DFT results

compound, method, theoretical E_g^dir [eV], theoretical E_g^SOC [eV], experiment
antiferrodistortive strontium titanium oxide, HSE06, 3.39, 3.37, "band gap = 3.26 eV (perovskite, single crystal, 3 K, optical absorption)"